First-principles data

r²SCAN run on LaNiSi2 (R-3m) finished: density = 5.779 g/cm³, mean distance to the nearest neighbour = 2.536 Å, lattice constant a = 3.920 Å, lattice constant c = 16.44 Å, mean distance from the La site to its 20 nearest neighbours = 3.506 Å
SevenNet-l3i5 (machine-learned potential) run on Sn3GeSi (R3m) (remark: without LO-TO splitting) finished: highest zone-center phonon frequency = 318 cm⁻¹
rVV10 run on ZrS3 (P21/m), -2% uniaxial strain along [100] (remark: without LO-TO splitting) finished: highest zone-center phonon frequency = 496 cm⁻¹ [observed: unstrained ZrS3 (ZrSe3 type, P21/m): highest zone-centre phonon 530 cm⁻¹ (Ag mode, S-S pair stretch, Raman)]
GGA-PBEsol run on Zn3PI3 (Pm) finished: shear modulus (Hill average) = 15.58 GPa, Young's modulus (Hill average) = 39.61 GPa, Poisson's ratio (Hill average) = 0.271, longitudinal speed of sound in a polycrystal = 3.154 km/s, transverse speed of sound in a polycrystal = 1.769 km/s
GGA-PBEsol run on LuAl (Pm-3m), -0.8% axial strain in the [001] direction finished: density of states within about 0.2 eV of the Fermi level = 0.401 states/eV per atom, mean Fermi velocity = 6.361 10⁵ m/s, energy relative to the unstrained cell = 0.127 meV/atom, uniaxial stress, positive in tension = -0.274 GPa
r²SCAN run on CdZn3O4 (R3m), -2.4% biaxial strain in the (11-20) plane, other dimensions held finished: lowest optical phonon at the zone centre (negative if imaginary) = 23.62 cm⁻¹
HSEsol run on In4AlPAs4 (Imm2), +1% axial strain in the [100] direction finished: theoretical smallest direct gap = 0.985 eV, energy relative to the unstrained cell = 0.748 meV/atom, uniaxial stress, positive in tension = 0.915 GPa
r²SCAN+rVV10 run on ZnGeAs2 (zinc germanium diarsenide) (R3m) finished: volume = 22.5 Å³ per atom [observed: ZnGeAs2 (I-42d): volume 22.40 Å³/atom (diffraction)]
PET-OMat-S (machine-learned potential) run on K2VCl3F (Immm) (remark: not the ground state) finished: lowest optical phonon at the zone centre (negative if imaginary) = 53.81 cm⁻¹
DD-PBE0 run on Rb2Li2ZnCdSe4 (C222), lattice fixed to that of Rb2Li2MgZnSe4 finished: theoretical band gap = 3.17 eV
r²SCAN run on FeNi5 (P4/mmm) finished: density = 9.002 g/cm³, mean distance to the nearest neighbour = 2.463 Å, lattice constant a = 2.477 Å, lattice constant c = 10.50 Å, mean distance from the Fe site to its 12 nearest neighbours = 2.496 Å
HSE run on MgPd2Cd (Fm-3m), lattice fixed to that of MgPd2Cu finished: density of states within about 0.2 eV of the Fermi level = 0.315 states/eV per atom, mean Fermi velocity = 9.636 10⁵ m/s